Computed values

Th3PoO8 in #221 by HSE06 → theoretical least direct gap 4.82 eV, density 10.07 g/cm³, energy above competing phases 46 meV/atom
Si3C4 in #33 by HSE06 → theoretical least direct gap 1.66 eV
Au3La3Sb4 in #220 by HSE06 → theoretical least direct gap 1.02 eV [observed: smallest direct gap = 0.7 eV (polycrystal, optical reflectivity)]
Mg3Ge3Se4S2 in #164 by HSE06+D3 → theoretical least direct gap 0.79 eV, density 4.76 g/cm³, energy above competing phases 73 meV/atom
PdO2 in #164 by HSE06 → theoretical least direct gap 3.03 eV, theoretical band gap with spin-orbit coupling 2.59 eV
LiInTe2 in P-4m2 by HSE06 → theoretical least direct gap 1.69 eV [observed: LiInTe2 (tetragonal, I-42d): band gap = 1.5 eV (direct)]
Y4Si3H4Br4F10 in #2 by HSE06 → theoretical least direct gap 4.69 eV, theoretical band gap with spin-orbit coupling 4.57 eV
Cs3P3O2F16 in #2 by HSE06 → theoretical least direct gap 6.63 eV
Nd2LiHO3 in #71 by HSE06 (remark: 4f levels left out) → theoretical least direct gap 4.15 eV
ZrRh2NiO6 in #146 by HSE06 → theoretical least direct gap 3.52 eV
Fe2O3 in #58 by r2SCAN+U → theoretical least direct gap 2.47 eV [observed: Fe2O3 (corundum, R-3c): smallest direct gap = 2.58 eV (photoelectrochemical spectral response)]
Ta2SnO6 in #8 by HSE06 → theoretical least direct gap 3.64 eV, theoretical band gap with spin-orbit coupling 3.48 eV
Sc2PdBa3O7 in #123 by HSE06 → theoretical least direct gap 0.92 eV
VGaO4 in #13 by r2SCANh → theoretical least direct gap 2.62 eV, density 5.37 g/cm³, energy above competing phases 48 meV/atom
Cs2CdGeI6 in Fm-3m by HSE06 → theoretical least direct gap 2.08 eV
alpha-Bi2O3 in #14 by r2SCANh → theoretical least direct gap 3.66 eV, theoretical band gap with spin-orbit coupling 3.18 eV, density 9.28 g/cm³, energy above competing phases -41 meV/atom [observed: band gap = 2.8 eV (approximate), density = 9.37 g/cm³ (α (bismite), calculated from unit cell, X-ray density); Bi2O3 (β, tetragonal, P-421c): band gap = 2.58 eV]
PHF4 in #63 by HSE06 → theoretical least direct gap 9.68 eV
PtHfSi in #216 by HSE06 → theoretical least direct gap 2.81 eV
MoIn6O12 in #148 by HSE06 → theoretical least direct gap 3.72 eV
TiSnO3 in R3m by HSE06 → theoretical least direct gap 2.82 eV, theoretical band gap with spin-orbit coupling 2.65 eV [observed: TiSnO3 (R-3): band gap = 1.82 eV (powder, diffuse reflectance)]
BeLu6I12 in #148 by HSE06 → theoretical least direct gap 1.33 eV
CaTl2SiO4 in #20 by HSE06 → theoretical least direct gap 3.71 eV, theoretical band gap with spin-orbit coupling 3.32 eV
SiO2 in #70 by HSE06 → theoretical least direct gap 7.73 eV [observed: SiO2 (P42/mnm): optical gap = 8.75 eV (single crystal, 290 K, optical absorption threshold)]
cinnabar-type HgTe by HSE06 → theoretical least direct gap 1.20 eV [observed: HgTe (zincblende, F-43m): band gap = 0.0 eV (298 K, zero-gap, direct)]
Nd4O5Se in #164 by HSE06 (remark: 4f levels left out) → theoretical least direct gap 3.68 eV
TeS2 in #166 by HSE06+D3 → theoretical least direct gap 0.79 eV, theoretical band gap with spin-orbit coupling 0.62 eV, density 4.52 g/cm³, energy above competing phases 140 meV/atom
YRhTe in F-43m by HSE06 → theoretical least direct gap 0.89 eV
Cu4Ge2HI4Br in #164 by HSE06+D3 → theoretical least direct gap 1.34 eV, theoretical band gap with spin-orbit coupling 1.21 eV, density 5.59 g/cm³, energy above competing phases 47 meV/atom
V3Ca5O13 in #176 by HSE06 → theoretical least direct gap 3.45 eV
Re4TlRb3Te10 in #146 by HSE06 → theoretical least direct gap 1.70 eV
CaCs2P2O6 in #166 by HSE06 → theoretical least direct gap 7.28 eV, theoretical band gap with spin-orbit coupling 6.68 eV
Zn4MgTe5 in #156 by HSE06 → theoretical least direct gap 2.29 eV